crystal; symmetry; case; theory; remark; E_vac − E_VBM [eV]; experimental value
SSeW; P3m1; atomically thin sheet, layer number N = 1; PBE; doubtful; 5.8; -
KNaI2 (potassium sodium iodide); R-3m; (11-20) slab, t_film = 4.7 Å; LDA; -; 5.5; -
aluminum oxyfluoride (AlOF); Pmmn; atomically thin sheet, N = 3 layers; PBE0@PBE; -; 9.6; -
lead(II) fluoride (PbF2); -; slab model of the (001) surface, ≈8 Å thick, Pb → Cd substitution at the outermost Pb sites; HSE06; -; 8.2; -
M'-yttrium tantalate (0 1 0) surface; -; t_film = 5.4 Å; PBE; -; 7.7; -
CuPt-ordered AsIn2Sb (11-20) surface; -; t_film = 6.7 Å; PBE+D3(BJ); -; 4.6; -
vacancy-ordered double perovskite cesium tin(IV) chloride (1 1 1) surface; Fm-3m; t_film = 6.0 Å; HSE06@PBE; -; 7.8; -
zincblende gallium phosphide (1 1 0) surface; F-43m; t_film = 3.8 Å; revPBE; -; 5.4; ionisation energy = 5.95 eV ((110) face)
CdSnO3; Pnma; (001) surface, 5.5 Å film; PBE; -; 6.3; -
AlGaO3 (aluminum gallium oxide); R3c; (11-20) slab, t_film = 9.7 Å; r²SCAN; -; 7.4; -
Lu2Se3; Immm; (010) surface, 5.5 Å film; PBEsol; -; 5.7; -
GaAl2P3 (gallium aluminum phosphide); -; slab model of the (010) surface, around 12 Å thick, {110} surface in the parent cubic setting, substitutional N on the outermost P sites; RPBE+D3; -; 4.8; -
molybdenum ditelluride (MoTe2); -; neutral Te vacancy in a sheet, 36-atom simulation cell; PBEsol; -; 4.9; -
cadmium metagermanate (CdGeO3); R-3c; (11-20) slab, t_film = 7.9 Å; HSE06@PBE; -; 7.8; -
InGaSb2 (indium gallium antimonide); P3m1; (11-20) slab, t_film = 6.7 Å; PBE; -; 4.9; -
wurtzite ZnTe; P63mc; (11-20) surface, 8.7 Å film; LDA; -; 5.6; ZnTe (phase not stated): ionisation energy = 5.76 eV (photothreshold)